First-principles data

Calculations on 1T-ZrSe2 in P-3m1 with MS2 yield a lattice constant a of 3.783 Å and a lattice constant c of 6.467 Å. In the lab, ZrSe2 (P-3m1) shows a = 3.77, c = 6.16 Å (1T).
With revPBE+D3, we obtain for orthorhombic LaScO3 in Pnma a lattice constant a of 5.792 Å, a lattice constant b of 8.083 Å and a lattice constant c of 5.666 Å. As measured, LaScO3 (Pnma) has a = 5.791, b = 8.095, c = 5.68 Å (diffraction, on the paper's own axes).
With SCAN, we obtain for H4B2O4 in P2_1/c a lattice constant a of 7.316 Å, a lattice constant b of 7.606 Å, a lattice constant c of 7.010 Å and a cell angle β of 115.87 degrees.
With optB88-vdW, we obtain for Na3Sn2ClF6 in R-3c a lattice constant a of 5.734 Å and a lattice constant c of 43.315 Å. In experiments on Na3Sn2ClF6 (R-3c), a = 5.741, c = 43.503 Å (296 K, X-ray diffraction).
With revPBE+D3, we obtain for BaEu2ZnO5 in Pnma a lattice constant a of 12.529 Å, a lattice constant b of 5.788 Å and a lattice constant c of 7.220 Å. In the lab, BaEu2ZnO5 (Pnma) shows a = 12.536, b = 5.791, c = 7.179 Å (powder X-ray Rietveld refinement, on the paper's own axes).
With revTPSS, we obtain for inverse spinel MgFe2O4 in Imma a lattice constant a of 5.915 Å, a lattice constant b of 5.941 Å and a lattice constant c of 8.374 Å.
With DFT (LDA), we obtain for cubic SiB6 a lattice constant a of 4.082 Å. Experimentally, SiB6 (Pm-3m) has a = 4.13 Å (diffraction).
Calculations on tetragonal Fe2B with optB86b-vdW yield a lattice constant a of 5.023 Å and a lattice constant c of 4.204 Å. Experiment gives it a = 5.132 Å (tetragonal).
With rVV10, we obtain for AuCu3-type TmPt3 a lattice constant a of 4.135 Å. Measurements on it find a = 4.042 Å (ordered Cu3Au type).
With SCAN, we obtain for LiN3 in C2/m a lattice constant a of 5.513 Å, a lattice constant b of 3.286 Å, a lattice constant c of 4.825 Å and a cell angle β of 104.59 degrees. Experimentally, it has a = 5.627, b = 3.319, c = 4.979 Å (on the paper's own axes).
With B3LYP, we obtain for C14 ZrAl2 in P63/mmc a lattice constant a of 5.306 Å and a lattice constant c of 8.800 Å. Experimentally, it has a = 5.282, c = 8.748 Å (Zn2Mg type).
With DFT-r2SCAN, we obtain for Bi2ZnB2O7 in Pba2 a lattice constant a of 10.831 Å, a lattice constant b of 11.009 Å and a lattice constant c of 4.903 Å. Measurements on Bi2ZnB2O7 (Pba2) find a = 10.823, b = 11.016, c = 4.884 Å (293 K, diffraction, on the paper's own axes).